DFT results

crystal	symmetry	theory	result	expt.
LaAu2Zn4	Cmmm	r²SCAN	free-carrier plasma energy without interband screening 5.89 eV; smallest principal value of unscreened ħω_p 3.99 eV; lowest plasmon energy 11.58 eV; localized surface plasmon resonance quality factor −ε_1/ε_2 at 633 nm 0.33; opaque-surface solar absorptance α_sol 31 %; visible light transmittance of a 10 nm film 21 %	-
Ca3Ni2P3	Cmcm, orthorhombic	r²SCAN	stiffness coefficient c11 179 GPa; stiffness coefficient c12 41.1 GPa; stiffness coefficient c13 40.3 GPa; stiffness coefficient c22 137 GPa; stiffness coefficient c23 47.0 GPa; stiffness coefficient c33 146 GPa	-
Na3Eu3Bi2Sb	P-62m	r²SCAN+rVV10	minimum Na–Sb interatomic distance 3.11 Å; minimum Na–Bi interatomic distance 3.18 Å; minimum Eu–Sb interatomic distance 3.38 Å	-
Y3Ir8Zn	R3m, rhombohedral	r²SCAN	free-carrier plasma energy without interband screening 2.75 eV; smallest principal value of unscreened ħω_p 2.67 eV; lowest plasmon energy 14.43 eV; localized surface plasmon resonance quality factor −ε_1/ε_2 at 633 nm 0.28; opaque-surface solar absorptance α_sol 34 %; visible light transmittance of a 10 nm film 13 %	-
Sr2InTaO6	C2/m, monoclinic	r²SCAN	stiffness coefficient c46 2.0 GPa	-
Gd5O4(SeO3)2Cl3	C2/m	HSE06	computed bandgap 5.35 eV	-
Sc3FePd12	P4/mmm, tetragonal	r²SCAN	V/N 15.4 Å3/atom	-
C12H10Cl2HgN2O4	P-1, triclinic	r²SCAN+rVV10	V/N 10.9 Å3/atom	volume 11.63 Å³/atom (298 K, diffraction)
Nb2VRu	P4/mmm, tetragonal	r²SCAN	absorptive part of the interband relative permittivity at 0.5 eV 89; absorptive part of the interband relative permittivity at 0.75 eV 61; absorptive part of the interband relative permittivity at 1 eV 46; absorptive part of the interband relative permittivity at 1.25 eV 42; absorptive part of the interband relative permittivity at 1.5 eV 45; absorptive part of the interband relative permittivity at 2 eV 36	-
Zr6RhBi2	P-62m, hexagonal	r²SCAN	stiffness coefficient c11 194 GPa; stiffness coefficient c12 87.2 GPa; stiffness coefficient c13 74.0 GPa; stiffness coefficient c33 180 GPa; stiffness coefficient c44 72.5 GPa	-
MgTiI4	P2/m, monoclinic	r²SCAN+U+rVV10 shifted to the HSE06 gap	computed onset–gap separation (E_onset − E_gap) 0.23 eV; absorption threshold for vertical transitions at α = 10 μm⁻¹ 4.59 eV; coefficient of direct absorption for 589 nm light 0.00 per μm; maximum theoretical PV efficiency for a 0.5-micrometer-thick absorber (direct absorption only) 3.3 %	-
CsMnRhCl6	P312	r²SCAN+U+rVV10	cesium electric field gradient (V_zz) -9.08 ×10²¹ V/m²; EFG asymmetry parameter η at the Cs site 0.00; magnitude of C_Q(Cs) 0.753 MHz; highest ν_NQR(Cs) 0.161 MHz; manganese electric field gradient (V_zz) 1.11 ×10²¹ V/m²; EFG asymmetry parameter η at the Mn site 0.00	-
HfCuZn	P-6m2, hexagonal	r²SCAN	formation energy per atom -0.19 eV per atom	-
HfZr2NbN4	P2/m, monoclinic	r²SCAN	density of states at the Fermi level with spin-orbit coupling 0.37 per eV per atom; cohesive energy with SOC 7.07 eV per atom	-
RbLiGa2Br8	R-3	r²SCAN+rVV10	formation energy per atom -1.30 eV per atom	-
Ba3Mg2P4	C2/m, monoclinic	r²SCAN+rVV10	compression modulus 49 GPa	-
LiAuI6	P-1	r²SCAN+rVV10	effective mass of electrons 1.20 m_e	-
Ca3Zn2In4	C2/m, monoclinic	r²SCAN	minimum Zn–In interatomic distance 2.72 Å; minimum Ca–In interatomic distance 3.21 Å; minimum Ca–Zn interatomic distance 3.25 Å	-
Ba6RuAu	R-3	r²SCAN	minimum Ba–Ru interatomic distance 3.03 Å; minimum Ba–Au interatomic distance 3.32 Å	-
La2Rh5Ga4	Fmmm, orthorhombic	r²SCAN	V/N 18.6 Å3/atom	-
BaPt4Al4	I4/m, tetragonal	r²SCAN	stiffness coefficient c11 147 GPa; stiffness coefficient c12 105 GPa; stiffness coefficient c13 74.8 GPa; stiffness coefficient c33 244 GPa; stiffness coefficient c44 22.0 GPa; stiffness coefficient c66 58.1 GPa	-
Nd3CuSnS7	P6_3, hexagonal	r²SCAN	energy spacing of the two uppermost valence bands 0.00 eV	-
TiTaPdPt	P4mm, tetragonal	r²SCAN	mean Bader atomic volume of titanium 9.8 Å³; mean Bader atomic volume of tantalum 17.1 Å³; mean Bader atomic volume of palladium 17.1 Å³; mean Bader atomic volume of platinum 20.4 Å³	-
Au2InGaTe4	I-4, tetragonal	HSE06	computed bandgap 0.19 eV	-
Y8Au3Te4Se	R-3m	r²SCAN+rVV10	V/N 27.2 Å3/atom	-
CaMn2O4	Pnma, orthorhombic	r²SCAN+U	hole eff. mass (b direction) 0.88 m_e; hole mass along the a-axis 34 m_e	-
K2PdH4	I4/mmm, tetragonal	r²SCAN shifted to the HSE06 gap	refractive index extrapolated to infinite wavelength 1.72; electronic contribution to the dielectric constant 2.95; index of refraction n for 589 nm light 1.77; static electronic birefringence 0.053; Δn(589 nm) 0.043; V_d 17	-
Sr8As5Te	I-4	r²SCAN+rVV10	Sr-4d N(E_F) per eV per Sr atom 0.20; As-4s N(E_F) per eV per As atom 0.004; As-4p N(E_F) per eV per As atom 1.16; Te-5s N(E_F) per eV per Te atom 0.005; Te-5p N(E_F) per eV per Te atom 0.17	-
Y2Si9B36C	Cm, monoclinic	r²SCAN	stiffness coefficient c46 7.5 GPa	-
LaPd2GeSi	I4mm, tetragonal	r²SCAN	formation energy per atom -0.92 eV per atom	-
C4H10ClNO	P-1, triclinic	r²SCAN+rVV10	oxygen electric field gradient (V_zz) -18.8 ×10²¹ V/m²; EFG asymmetry parameter η at the O site 0.87; magnitude of C_Q(O) 11.7 MHz; highest ν_NQR(O) 3.15 MHz; nitrogen electric field gradient (V_zz) -2.62 ×10²¹ V/m²; EFG asymmetry parameter η at the N site 0.39	-
S2O6I2F2	P2_12_12_1, orthorhombic	r²SCAN+rVV10	formation energy per atom -1.17 eV per atom	-